Calculated properties

We ran MACE-MPA-0 (machine-learned potential) on Pb4SSeTe2 (P3m1) and found that its volume per atom is 40 Å^3/atom.

We ran PBEsol on Fe3Co4Ni2Si3 (No. 164) and found that its net magnetic moment μ is 1.1 Bohr magnetons per atom.

When PbSi3C2Ge2 (No. 8) (-0.5% isotropic strain within the (001) plane) is calculated with RPBE, the average DOS within approximately ±0.2 eV of the Fermi level is 0.230 states/eV per atom.

When GeSc2SeTe3 (Imm2) is calculated with PBEsol, the unit cell dimension a is 5.710 Å, the b-axis lattice constant is 5.802 Å, the cell length c is 11.22 Å, the D_calc is 5.576 g/cm³, the avg. NN distance rNN is 2.755 Å and the minimum first-shell distance around Ge is 2.590 Å.

We ran PET-MAD-S 1.6 (machine-learned potential) on Al2NP (No. 160) and found that its volume per atom is 15 Å^3/atom.

We ran CHGNet 0.3.0 (machine-learned potential) on elpasolite cesium silver bismuth chloride (ε_biax = -3.6% in the (111) plane, all other strains zero) and found that its E_strain is 12.60 meV per atom and its mean biaxial stress (tension positive) is -1.940 GPa.

We ran r2SCAN on cubic K2SnCl6 (Fm-3m) (+1% uniaxial strain along [111]) and found that its E_strain is 0.133 meV per atom and its uniaxial stress (tension positive) is 0.262 GPa.

We ran PBEsol on ScTlMo2O8 (No. 164) (-1.2% [0001] uniaxial strain) and found that its directionally averaged hole effective mass (harmonic mean) is 1.186 m_0, its E_strain is 0.412 meV per atom and its uniaxial stress (tension positive) is -0.419 GPa.

When Tl6SeO6 (R-3) (on the lattice of Tl6TeO6) is calculated with PBE, the conduction-band effective mass is 0.44 m_0.

When ZrPtP2Br2 (No. 6) is calculated with HSE06@PBE, the calculated Eg (direct) is 0.521 eV.

We ran LDA on PtSSe (No. 12) (remark: doubtful: the result may owe much to the strain of another method's geometry) and found that its calculated band gap Eg is 0.0 eV.

When LaY2GaO6 (No. 156) is calculated with PBEsol, the conduction-band effective mass is 0.64 m_0.

When 4H-Ge (P63/mmc) (-1.5% biaxial strain in the (0001) plane) is calculated with PET-OMAD-S (machine-learned potential), the lowest zone-centre optic mode frequency (negative when imaginary) is 47.46 cm^-1.

We ran LDA on Ga3PAs2 (No. 156) (at 4 GPa) and found that its conduction-band effective mass is 0.17 m_0.

When NiIn4 (No. 68) (+2% isotropic strain within the (001) plane) is calculated with PBEsol (remark: doubtful: the cell's symmetry or starting geometry may have kept it from a lower structure), the volume per atom is 23 Å^3/atom.

We ran PBEsol on Cd6Se5Te (Cm) (+0.75% biaxial strain in the (010) plane) and found that its volume per atom is 29 Å^3/atom.

When ordered Ta0.5Nb0.5MoAl6 (No. 47) (-3.6% [100] uniaxial strain) is calculated with r2SCAN, the unit cell dimension a is 3.655 Å, the b-axis lattice constant is 7.816 Å, the cell length c is 8.449 Å, the D_calc is 5.432 g/cm³, the avg. NN distance rNN is 2.663 Å and the minimum first-shell distance around Mo is 2.598 Å.

We ran PBE+D3(BJ) on TaMoS2Se2 (No. 187) (+1.2% isotropic strain within the (0001) plane) and found that its lowest zone-centre optic mode frequency (negative when imaginary) is 24.05 cm^-1.

We ran PET-OMAD-S (machine-learned potential) on PtPd2NiGe4 (No. 6) and found that its volume per atom is 15 Å^3/atom.

We ran PBE on a sheet of WReS3Se (ΔL/L0 = +3% along the in-plane direction orthogonal to a shortest lattice vector, other dimensions clamped) (remark: doubtful: the cell may not be fully relaxed) and found that its avg. NN distance rNN is 2.426 Å, its distance between the outermost atomic planes is 3.245 Å, its minimum first-shell distance around Se is 2.541 Å and its maximum first-shell bond length around selenium is 2.559 Å.

When ordered Cd0.75Zn0.25Se (No. 6) is calculated with LDA, the directionally averaged hole effective mass (harmonic mean) is 0.158 m_0, the polycrystalline shear modulus in the Voigt-Reuss-Hill approximation is 18.65 GPa, the isotropic Young's modulus in the Voigt–Reuss–Hill (VRH) scheme is 50.61 GPa, the polycrystalline Poisson's ratio ν (Hill average) is 0.357 and the longitudinal sound speed in the polycrystalline material is 3.820 km s⁻¹.

We ran SevenNet-0+D3(BJ) (machine-learned potential) on Mo4Se5Te3 (Pm) (-1% biaxial strain in the (001) plane) and found that its E_strain is 2.352 meV per atom and its mean biaxial stress (tension positive) is -1.730 GPa.

When Sn5Si7 (No. 156) (+1.6% isotropic strain within the (10-10) plane) is calculated with PET-OMAD-S (machine-learned potential), the E_strain is 4.442 meV per atom and the mean biaxial stress (tension positive) is 1.725 GPa.

We ran PET-MAD-S 1.6 (machine-learned potential) on zinc-blende GaN (F-43m) and found that its volume per atom is 11 Å^3/atom. In experiments on GaN (P63mc), the volume is 11.52 Å³/atom (diffraction).